DFT-PBEsol gives tetragonal PtS (-4.5% biaxial strain parallel to (100)) a volume of 17 Å³/atom. Measurements on unstrained PtS (P42/mmc) find a volume of 18.36 Å³/atom (diffraction).